DFT results

Formula & Symmetry & Case & experiment & Method & Cell volume per atom [Å3/atom] \\
\hline
CoPd & P3m1, no. 156 & ISPIN = 1 & - & PBEsol & 12.4 \\
AsHf2PRu2 & P-6, no. 174 & - & - & LDA & 15.0 \\
La2ZnTi3O10 & I-4m2 & +1% biaxial strain in the (001) plane & - & SevenNet-l3i5 (machine-learned potential) & 12.7 \\
lanthanum gadolinium oxide (LaGdO3) & P3m1, no. 156 & - & - & PBEsol & 14.9 \\
MoW6 & Fmmm, no. 69 & +1.5% uniaxial deformation along [010] & - & PET-OMat-S (machine-learned potential) & 16.2 \\
Co5Ge2Ru3Si2 & Pmm2, no. 25 & - & - & PET-OMat-S (machine-learned potential) & 12.3 \\
ZnSiN2 & P-6m2 & - & - & r2SCAN+D3(BJ) & 11.4 \\
BaO6Ru2Sn & P4/mmm, no. 123 & - & - & PBE & 12.8 \\
S7Se3Sn5 & P3m1, no. 156 & ordering with P3m1 symmetry, 30% of pairs unlike & - & PET-MAD-S 1.6+D3(BJ) (machine-learned potential) & 23.8 \\
hexagonal chromium disilicide & - & - & volume = 12.02 Å³/atom (diffraction) & PET-MAD-S 1.6 (machine-learned potential) & 11.7 \\
copper gallium disulfide (CuGaS2) & Amm2, no. 38 & - & CuGaS2 (I-42d): volume = 18.75 Å³/atom (diffraction) & SevenNet-0+D3(BJ) (machine-learned potential) & 18.6 \\
TaW4Mo3 & Cmmm & - & - & PBEsol & 15.8 \\
GeHf2O6 & C222, no. 21 & P = 1 GPa & - & PBEsol & 21.4 \\
Ba4O6Pd & R-3c, no. 167 & - & - & r2SCAN & 17.4 \\
boron monoarsenide (BAs) & P63/mmc, no. 194 & - & BAs (F-43m): volume = 13.63 Å³/atom (diffraction) & rev-vdW-DF2 & 18.2 \\
As4Mo5 & I4/m, no. 87 & - & - & PBE & 17.1 \\